Simulation summary

[r²SCAN] rhombohedral BeZnSeTe in R3m, uniaxially strained by +1.5% along [1-100]: volume per atom = 23 A^3/atom
[r2SCAN+D4] monoclinic Sr2AlGa3S4Se4 in Pm: volume per atom = 25 A^3/atom
[GGA-PBEsol] monoclinic La3YAl4S12 in Pm: volume per atom = 20 A^3/atom
[PET-OMAD-S (machine-learned potential)] trigonal In2AlP3 in P3m1: volume per atom = 24 A^3/atom
[HSE06+D3(BJ)] rhombohedral NbS2 in R-3m, biaxially strained by -0.5% in the (0001) plane: volume per atom = 18 A^3/atom
[PET-MAD-S 1.6 (machine-learned potential)] BeSe in P42/mnm, -2% uniaxial strain along [001]: volume per atom = 18 A^3/atom
[SCAN+rVV10] orthorhombic MoS3 in Imma: volume per atom = 19 A^3/atom
[GAM] orthorhombic MgNi2Sb in Immm: volume per atom = 14 A^3/atom [experiment: MgNi2Sb (Fm-3m): volume = 13.84 Å³/atom (diffraction)]
[HSE06+D3(BJ)] tetragonal FeS in P4/nmm, uniaxially strained by +2% along [100]: volume per atom = 15 A^3/atom [experiment: unstrained FeS (P4/nmm): volume = 17.03 Å³/atom (298 K, diffraction)]
[MS0] trigonal In3Al3Sb2As4 in P3m1, under an applied pressure of 4 GPa: volume per atom = 26 A^3/atom
[LDA] hexagonal TiAgIn in P6_3/mmc: volume per atom = 18 A^3/atom
[r2SCAN+SOC] hexagonal Ga2O3 in P6_3/mmc: volume per atom = 10 A^3/atom [experiment: Ga2O3 (C2/m): volume = 10.44 Å³/atom (273 K, diffraction)]
[optB88-vdW] rhombohedral Nb2PdC in R-3m: volume per atom = 14 A^3/atom
[HSE06] In3Al2PSb4 in R3m: volume per atom = 31 A^3/atom
[PET-MAD-S 1.6 (machine-learned potential)] tetragonal HfTiSi2S8 in I-4m2: volume per atom = 20 A^3/atom
[GGA-PBEsol] SnTiSiGeO7 in P1: volume per atom = 12 A^3/atom
[vdW-DF2] orthorhombic Ni6BiSb in Cmmm (remark: doubtful: it relaxed to a cell whose proportions differ from the given one's by over 8%): volume per atom = 15 A^3/atom
[MACE-MPA-0 (machine-learned potential)] orthorhombic CsRbC2N2 in Pmm2: volume per atom = 29 A^3/atom
[HSE06] monoclinic MnGa2S2O2 in C2 (remark: not the ground state): volume per atom = 17 A^3/atom
[rVV10] tetragonal Au2BrI in P4_2cm: volume per atom = 30 A^3/atom
[HSE06] tetragonal TiW2Al2 in P4/mbm: volume per atom = 15 A^3/atom
[r²SCAN] tetragonal ScAl4N5 in I4/m: volume per atom = 9 A^3/atom
[HSE06] cubic AlTe in Fm-3m: volume per atom = 25 A^3/atom
[r²SCAN] trigonal InGa3P2Sb2 in P3m1: volume per atom = 26 A^3/atom